1T-SnSSe, atomically thin sheet, 2 layers
functional: r2SCAN+D3(BJ)
calculated VBM–CBM gap: 1.10 eV
measured: SnSSe (alloy, P-3m1): band gap 1.59 eV (nanostructure, diffuse reflectance)

Ti2NbCN2 in P3m1
functional: LAK
D(E) averaged from about 0.4 eV below to about 0.4 eV above E_F: 0.383 states/eV per atom